Simulation summary

Compound, Space group, Case, Functional, Remark, Result, experiment
UNiSn2, P4/nmm, -, PET-OMat-S (machine-learned potential), not the ground state, shear modulus (Hill average) 37.02 GPa; Young's modulus (Hill average) 96.15 GPa; elastic constant C11 128.9 GPa; elastic constant C12 72.95 GPa; elastic constant C13 52.11 GPa; elastic constant C33 110.6 GPa, -
Zr3Ru2Pt, P4/mmm, +1% (001) biaxial strain, DFT (PBEsol), -, volume 17.4 Å³ per atom, -
L21 TiCo2Sn, -, -, DFT (PBEsol), doubtful, spin polarisation near the Fermi level 25.69 %, -
KLaZr2O6, C2/m, -, SevenNet-l3i5+D3(BJ) (machine-learned potential), -, bulk modulus 70 GPa, -
Hf9Cd3CN2, P-3m1, -, HSEsol, -, calculated band gap 0.00 eV, -
Sn8GePb7, P-4, -2.4% (110) biaxial strain, DFT (r2SCAN), -, volume 36.3 Å³ per atom, -
VS2, Fmm2, -, HSE06+D3(BJ), -, magnetic moment 0.33 μB per atom, -
ZnHg4Se2Te3, I-4m2, -, DFT (PBEsol), -, density 7.551 g/cm³; mean distance to the nearest neighbour 2.683 Å; lattice constant a 4.444 Å; lattice constant c 31.38 Å; mean distance from the Zn site to its 4 nearest neighbours 2.648 Å, -
NbV2Si, Ama2, -, DFT (PBEsol), -, density of states within about 0.2 eV of the Fermi level 1.351 states/eV per atom, -
Y2CoCu, P4/mmm, -, DFT (r2SCAN), not the ground state, density 6.170 g/cm³; mean distance to the nearest neighbour 2.957 Å; lattice constant a 3.441 Å; lattice constant c 6.825 Å; mean distance from the Cu site to its 8 nearest neighbours 3.002 Å, -
Ti5Pt, Cmmm, -, DFT (r2SCAN), -, density of states within about 0.2 eV of the Fermi level 1.173 states/eV per atom, -
ZnWO4, C2, -, DFT (r2SCAN), -, calculated band gap 1.23 eV, -
BiO2, I41/amd, -, optB88-vdW, -, volume 18.8 Å³ per atom, "BiO2 (P21/m): volume 23.80 Å³/atom (298 K, diffraction)"
Cu3Ag2Sn, Amm2, +1.2% [100] uniaxial strain, DFT (r2SCAN), -, volume 15.3 Å³ per atom, -
IrCo5Ag2, Amm2, -1% uniaxial strain along [001], HISS, -, magnetic moment 1.34 μB per atom, -
Hf2ZrMoN2, Amm2, -, r2SCAN+rVV10, -, formation energy -1.15 eV per atom, -